DFT results

compound & symmetry & system & functional & remark & result & experimental value \\
\hline
Cu3AsSe4 & P-43m & at 0.5 GPa & PBEsol & - & atomic volume 21 Å³ per atom & - \\
Ga3Co4Mn & R-3m, no. 166 & (0001)-plane biaxial strain: -3.6% & SevenNet-0 (machine-learned potential) & - & energy difference ΔE with respect to the unstrained lattice 37.28 meV/atom; average in-plane stress (σxx + σyy)/2 (tensile > 0) -14.08 GPa & - \\
ZrP2O6F2 & P-3m1, no. 164 & +3% (0001) biaxial strain, out-of-plane dimension fixed & r2SCAN+D3(BJ) & - & average nearest-neighbor distance 1.576 Å; shortest O–neighbor distance in the first coordination shell 1.518 Å; longest center-to-vertex distance in the O coordination polyhedron 1.518 Å & - \\
antiferroelectric NaCN & - & - & HSE06 & - & density ρ 1.675 g cm⁻³; average nearest-neighbor distance 1.609 Å; lattice parameter a 3.640 Å; b lattice parameter 5.497 Å; unit-cell edge length c 4.856 Å; ⟨dNN⟩ (Na site, 8-fold coordination) 2.705 Å & a = 3.622, b = 5.447, c = 4.829 Å (5 K, powder diffraction, on the paper's own axes); NaCN (cubic, Fm-3m): density = 1.595 g/cm³ (293 K) \\
LaCaNaF6 & P3, no. 143 & - & vdW-DF & - & formation energy -4.2 eV per atom & - \\
InZn & P63/mmc, no. 194 & - & PBEsol & - & atomic volume 21 Å³ per atom & - \\
K4Na2PBi & P-6m2, no. 187 & - & r²SCAN & - & conduction-band effective mass 0.12 m_0 & - \\
PtCu2Ag & Ama2, no. 40 & - & PBEsol & - & lowest zone-centre optic mode frequency (negative when imaginary) 48.87 cm⁻¹; λep 0.132; electron mean free path at 300 K 27.65 nm & - \\
AlCoSi & P21/m, no. 11 & at 3 GPa & MACE-MPA-0 (machine-learned potential) & without LO-TO splitting & highest-frequency Γ mode without LO–TO splitting 425 cm⁻¹ & - \\
CoNiAs & P-62m & - & r²SCAN & - & lattice parameter a 6.030 Å; unit-cell edge length c 3.390 Å; density ρ 8.986 g cm⁻³; average nearest-neighbor distance 2.300 Å; mean interatomic distance between cobalt and its 11 nearest neighbouring atoms 2.596 Å & - \\
CaSr2BaSe3S & Pm, no. 6 & - & r²SCAN & - & static εr 13 & - \\
WB2 & R-3m, no. 166 & - & HSE06 & without LO-TO splitting & highest-frequency Γ mode without LO–TO splitting 929 cm⁻¹ & - \\